Computed values

According to PBEsol, a (10-10) film of GaN (about 14 Å thick, with B for the outermost Ga) has an average nearest-neighbor distance ⟨dNN⟩ of 1.811 angstrom, a thickness between the outermost atoms of 11.22 angstrom and a minimum distance d_min from a substitution site to any atom in the rest of the slab of 1.387 angstrom.
In experiments on Bi2S3 (Pnma), the volume is 25.35 Å³/atom (diffraction). According to r2SCAN+D3(BJ), bismuth trisulfide (Bi2S3) (R-3m, no. 166) has an atomic volume of 26.1 Å^3/atom.
At the SCAN level, a (101) slab of nickel monosulfide (NiS) (P42/mmc, no. 131) (14.2-Å-thick slab) (remark: doubtful: it includes the strain energy of another functional's geometry) shows a specific surface energy of 0.93 J m⁻².
According to LDA, the neutral point defect V_{Cd} (next to 2 S and 2 Se) in Cd2Zn2S3Se (Pmm2, no. 25) (32-atom supercell, referenced to the pure elements) has a formation energy E_f of 3.16 eV.
At the rev-vdW-DF2 level, W2Mo2SeSTe6 (Pm, no. 6) shows a theoretical band gap of 0.60 eV.
According to revTPSS, the neutral point defect V_{O} (site 4 of 4) in Mg5ZnO6 (P-6m2, no. 187) (36-atom supercell, referenced to the pure elements) (remark: doubtful: it includes the strain energy of another functional's geometry) has a formation energy E_f of 4.47 eV.
At the PBE+rVV10L level, the point defect Nb_{Zr} in WZrSeTe3 (P3m1, no. 156) (1 in every 4 substituted) (remark: doubtful: it includes the strain energy of another functional's geometry) shows a substitution energy E_sub of 1.02 eV.
At the PBEsol level, the (010) GeSiC surface (Imm2, no. 44) (5.1-Å-thick slab) shows an average nearest-neighbor distance ⟨dNN⟩ of 2.010 angstrom, a slab thickness between the outermost nuclei of 4.545 angstrom and a minimum atomic pair distance r_min of 1.853 angstrom.
According to LDA, the (110) surface of beta-Sn (I41/amd) (4.2 Å film) (remark: doubtful) has a density of electronic states g(E) within roughly 0.2 eV on either side of the Fermi level of 0.620 states/eV per atom.
According to PBEsol, the point defect In_{Sn} in A15 Ta3Sn (In doping level: 25%) (remark: doubtful) has a density of electronic states g(E) within roughly 0.4 eV on either side of the Fermi level of 1.007 states/eV per atom.
According to rSCAN, the point defect P_{As} in indium(III) arsenide (InAs) (1 in every 16 substituted) (remark: doubtful: it includes the strain energy of another functional's geometry) has a substitution energy E_sub of 0.08 eV.
According to PBE, a neutral P vacancy (next to 1 Al and 3 Ga) in GaAlP2 (R3m) (28-atom cell) has a maximum atom-resolved spin moment of 0.186 μ_B.
According to PET-OMat-S (machine-learned potential), CoNiGeSi (Pmc21, no. 26) has a VRH shear modulus G of 69.42 GPa, a modulus of elasticity (Hill average) of 182.1 GPa, a Poisson's ratio (Voigt–Reuss–Hill average) of 0.311, a polycrystalline longitudinal sound velocity of 5.959 km s⁻¹, an aggregate shear-wave velocity VS of 3.118 km s⁻¹ and a Debye temperature derived from elastic moduli of 445.1 K.
At the PBE level, As substituting for C (site 4 of 6) in TiSiC2 (P3m1) (1 in 18) shows a cell parameter a of 3.218 angstrom, a lattice parameter c of 16.32 angstrom, a mean dopant-site bond length (CN = 4) of 2.414 angstrom and a change in average atomic volume of 3.244 %.
At the SevenNet-0 (machine-learned potential) level, Li4TaBiNb2O12 (R3, no. 146) shows an atomic volume of 11.3 Å^3/atom.
At the PBE level, Zr2CN (R-3m, no. 166) shows an atomic volume of 12.5 Å^3/atom.
According to PBEsol, the neutral point defect V_{Ca} (next to 6 Ge) in CaGaGe (P63/mmc, no. 194) (periodic cell with 36 atoms) has an average outward displacement of the defect's nearest neighbors of -0.040 angstrom and a largest atomic shift in the host crystal of 0.095 angstrom.
According to PBEsol, the neutral point defect V_{Na} in BaNa2S2 (P-3m1, no. 164) (periodic cell with 30 atoms) has an average outward displacement of the defect's nearest neighbors of 0.150 angstrom and a largest atomic shift in the host crystal of 0.264 angstrom.
At the LDA level, the (11-20) HfOTe surface (P3m1, no. 156) (8.8-Å-thick slab) (remark: doubtful: it includes the strain energy of another functional's geometry) shows a specific surface energy of 0.56 J m⁻².
According to optB88-vdW, WMoSi4 (Cmmm) has a density of electronic states g(E) within roughly 0.2 eV on either side of the Fermi level of 0.079 states/eV per atom.
According to r2SCAN+rVV10, Mg substituting for Fe in Fe2TeSO8F2 (C2) (1 in 4) has a net spin magnetisation per cell of 4 μ_B and a maximum atom-resolved spin moment of 3.904 μ_B.
Experimentally, GaP (F-43m) has a = 5.45 Å (300 K) and a density of 4.1297 g/cm³ (single crystal, 300 K). According to PBEsol, gallium(III) phosphide (GaP) has a cell parameter a of 5.435 angstrom, a crystallographic density Dx of 4.165 g/cm3, an average nearest-neighbor distance ⟨dNN⟩ of 2.354 angstrom and a minimum atomic pair distance r_min of 2.354 angstrom.
At the Stillinger-Weber (force field) level, Cd2Zn2Te3Se (Fmm2) shows a VRH shear modulus G of 23.37 GPa, a modulus of elasticity (Hill average) of 61.19 GPa, an ω_max(Γ) of the simulation cell of 292.7 cm^-1, an enthalpy of mixing ΔH_mix from the P-4m2 end members CdZnTe2 and CdZnSe2 of 7.083 meV atom⁻¹, a Poisson's ratio (Voigt–Reuss–Hill average) of 0.309 and a polycrystalline longitudinal sound velocity of 3.833 km s⁻¹.
At the PBE+D3(BJ) level, the neutral point defect V_{Mo} (site 3 of 3) in WMo3S4Se4 (P3m1, no. 156) (36-atom supercell, referenced to the pure elements) shows a formation energy E_f of 5.76 eV.
According to PBE+D3(BJ), the neutral point defect V_{Al} in GaAlN2 (Pmc21, no. 26) (32-atom supercell, referenced to the pure elements) (remark: doubtful: it includes the strain energy of another functional's geometry) has a formation energy E_f of 9.44 eV.
According to PBE, a film, in (110) orientation, of muriate of potash (KCl) (~9 Å thick, outermost K replaced by Na) has an average nearest-neighbor distance ⟨dNN⟩ of 2.866 angstrom, a thickness between the outermost atoms of 6.325 angstrom and a minimum distance d_min from a substitution site to any atom in the rest of the slab of 2.747 angstrom.
According to PBE, Ta3NbO10 (Pm, no. 6) (remark: doubtful: it includes the strain energy of another functional's geometry) has an enthalpy of mixing ΔH_mix from the Pmmn end members Ta2O5 and Nb2O5 of 1.974 meV atom⁻¹.
At the MACE-MPA-0 (machine-learned potential) level, InGa3PSb3 (Cm, no. 8) shows an atomic volume of 29.0 Å^3/atom.
According to PBE, the (001) wolframite-type scandium orthoniobate surface (5.1-Å-thick slab) has an E_vac − E_CBM of 3.99 eV.
At the HSE06@PBE level, the (100) In2AlAs3 surface (I-4m2, no. 119) (6.3-Å-thick slab) shows an E_vac − E_CBM of 4.50 eV.
As measured, bulk TiO2 (rutile, P42/mnm) has a smallest direct gap of 3.2 eV. According to PBE, the (001) rutile titania surface (P42/mnm, no. 136) (14.6-Å-thick slab) has a theoretical minimum direct band gap of 2.348 eV.
According to r2SCAN, the neutral point defect V_{C} (4-fold site) in NbSiC2 (P63mc, no. 186) (32-atom supercell, referenced to the pure elements) has a formation energy E_f of 0.47 eV.